Computed values

With LDA, we obtain for In$_2$GaTe$_2$S (space group P4mm) (at 4 GPa) a DOS within ~0.2 eV of E$_F$ of 0.431 states/eV per atom.

With r2SCAN, we obtain for La$_2$Ir$_3$CuIn$_4$ (space group P$\bar{4}$m2) a V/N of 22 Å³/atom.

Calculations on Pb$_2$Cd$_3$SnTe$_6$ (space group P3m1) with MS-PBEl yield an E$_{form}$ of -0.3 eV/atom.

Calculations on NaClF (space group I4/mmm) (-0.8% biaxial strain in the (110) plane) with HSE06 yield a unit-cell edge length a of 3.368 Å, a lattice parameter c of 18.68 Å, a density of 2.427 g cm⁻³, an average nearest-neighbor distance of 2.185 Å, a shortest bond length from Na to its first coordination sphere of 2.283 Å and a longest Na bond length in the first coordination shell of 2.400 Å.

Calculations on RbKNaBi (space group P6$_3$mc) with HSE06 yield a threshold energy for strong absorption (10 per micrometer) of 1.780 eV, a reflectance (589 nm) of 37.97 %, an index of refraction at 589 nm of 3.401, an imaginary refractive index (589 nm) of 1.600, an index of refraction at 193 nm of 0.778 and an imaginary refractive index (193 nm) of 0.813.

Calculations on BaPb$_2$Ta$_2$O$_8$ (space group R3m) with SevenNet-l3i5+D3(BJ) (machine-learned potential) yield a V/N of 17 Å³/atom.

With PBEsol, we obtain for zirconium monoboride (space group Pnma) a Debye temperature derived from elastic moduli of 649.0 K.

With PBEsol, we obtain for Cs2InBiI6 (space group R3) (+0.75% shear strain between [1-100] and [0001]) (remark: doubtful: the result may have an error that comes from the set-up or the analysis) an average electron effective mass of 0.12 m_0.

Calculations on NbSn$_2$ (space group Fddd) (at 3 GPa) with r2SCAN yield a unit-cell edge length a of 5.633 Å, a lattice parameter b of 9.808 Å, a lattice parameter c of 19.04 Å, a density of 8.344 g cm⁻³, an average nearest-neighbor distance of 2.869 Å and a shortest bond length from Sn to its first coordination sphere of 2.846 Å. When NbSn2 (Fddd) is measured, a = 5.648, b = 9.86, c = 19.127 Å (diffraction, on the paper's own axes). When NbSn2 (Fddd) at ambient pressure is measured, the density is 8.08 g/cm³.

With PBEsol, we obtain for La4GePTe2 (space group Imma) (Imma order with 62% unlike pairs) a polycrystalline longitudinal sound velocity of 4.216 km/s, a transverse sound velocity v$_t$ of the polycrystalline aggregate of 2.347 km/s and a Debye temperature derived from elastic moduli of 249.7 K.

With HSE06, we obtain for Mg2Hg3SeSTe3 (space group No. 20) (remark: doubtful: it includes the strain energy of another functional's geometry) an E$_{form}$ of -0.6 eV/atom.

Calculations on Ag$_2$IrBr$_6$ (space group Fm$\bar{3}$m) (on the lattice of K2IrBr6) with AM05 yield a DOS within ~0.2 eV of E$_F$ of 0.822 states/eV per atom.

With PBEsol+SOC, we obtain for CrBrI$_2$ (space group Amm2) (remark: not the ground state; doubtful: it includes the strain energy of another functional's geometry) an energy relative to the Ama2 phase of -1.48 meV/atom.

With PBEsol, we obtain for Cu$_2$Cr$_3$TaS$_8$ (space group R$\bar{3}$m) (remark: not the ground state) an E$_{form}$ of -0.7 eV/atom.

With LDA, we obtain for Cs$_2$SiH$_6$ (space group Fm$\bar{3}$m) (+1% uniaxial strain along [001]) a V/N of 15 Å³/atom.

Calculations on Li$_4$OBr$_2$ (space group I4/mmm) (+2% biaxial strain in the (110) plane) with AM05 yield a strain energy per atom of 2.730 meV/atom and a mean in-plane normal stress in the tension-positive convention of 1.375 GPa.

Calculations on boron nitride (space group Fmm2) (+1.5% shear strain between [100] and [010]) with rev-vdW-DF2 yield a reciprocal of the direction-averaged inverse hole effective mass of 0.927 m_0, a strain energy per atom of 0.073 meV/atom and a τ$_{shear}$ of 0.172 GPa.

With SevenNet-l3i5 (machine-learned potential), we obtain for Ti$_4$Co$_2$LiIn$_4$ (space group P2/m) a modulus of rigidity (Hill average) of 26.52 GPa, a polycrystalline Young's modulus (Hill) of 71.79 GPa, an isotropic Poisson ratio (VRH) of 0.353, a polycrystalline longitudinal sound velocity of 4.240 km/s, a transverse sound velocity v$_t$ of the polycrystalline aggregate of 2.019 km/s and a Debye temperature derived from elastic moduli of 258.0 K.

Calculations on YVNi4 (space group F-43m) with PET-OMat-S (machine-learned potential) (remark: not the ground state) yield a lowest q = 0 optical phonon frequency ν$_{opt}$ (minus sign if imaginary) of 100.2 cm^-1.

Calculations on GaB$_3$N$_4$ (space group Imm2) (at 2 GPa) with PET-OMAD-S+D3(BJ) (machine-learned potential) yield a V/N of 10 Å³/atom.

Calculations on Sr2Pt6Si (space group C2/m) (-1.5% uniaxial strain along [100]) with MACE-MPA-0 (machine-learned potential) yield a V/N of 19 Å³/atom.

Calculations on C6H2Al2Cl2O4 (space group P-1) with r2SCAN yield a calculated E$_{gap}$ of 2.7 eV.

Calculations on Sr$_2$MgReO$_6$ (space group I4/m) with PBEsol yield a net spin moment of 0.1 μB per atom.

With AM05, we obtain for Sr$_2$S$_3$ (space group P$\bar{1}$) an E$_{form}$ of -1.5 eV/atom.

With optPBE-vdW, we obtain for InGaBi$_2$ (space group I$\bar{4}$2d) a calculated E$_{gap}$ of 0.0 eV.

Calculations on HfTa$_2$S$_2$Se$_4$ (space group P3m1) (+1.5% biaxial strain in the (0001) plane) with r2SCAN+D3(BJ) yield a DOS within ~0.2 eV of E$_F$ of 0.590 states/eV per atom, a strain energy per atom of 6.534 meV/atom and a mean in-plane normal stress in the tension-positive convention of 3.098 GPa.

With r2SCAN, we obtain for CuMn$_2$Se$_4$ (space group Fd$\bar{3}$m) (spins up-up-down-down) (remark: doubtful) an energy relative to the solution from a ferromagnetic initial guess of 73.38 meV per Mn atom.

With MGGAC, we obtain for Sr$_2$BiTaO$_6$ (space group Fm$\bar{3}$m) a reciprocal of the direction-averaged inverse hole effective mass of 0.356 m_0.

Calculations on TiIn$_2$AlO$_6$ (space group R3) (+1% biaxial strain in the (0001) plane) with LDA yield a net spin moment of 0.1 μB per atom.

With r2SCAN, we obtain for Sc2FeVO6 (space group R3) (-2.4% biaxial strain in the (0001) plane) (remark: doubtful) a DOS within ~0.2 eV of E$_F$ of 0.565 states/eV per atom, a degree of spin polarisation around E$_F$ of -2.75 %, a strain energy per atom of 15.49 meV/atom and a mean in-plane normal stress in the tension-positive convention of -9.402 GPa.

Calculations on Y$_2$FeAu (space group P4/mmm) with HSE06 yield a calculated E$_{gap}$ of 0.0 eV.

Calculations on Cr$_3$FeAl$_4$ (space group P4/mmm) with MACE-MPA-0 (machine-learned potential) (remark: not the ground state) yield a modulus of rigidity (Hill average) of 59.11 GPa, a polycrystalline Young's modulus (Hill) of 149.7 GPa, an elastic stiffness constant C$_{11}$ of 133.8 GPa, an elastic stiffness constant C$_{12}$ of 83.16 GPa, an elastic stiffness constant C$_{13}$ of 96.23 GPa and an elastic stiffness constant C$_{33}$ of 149.6 GPa.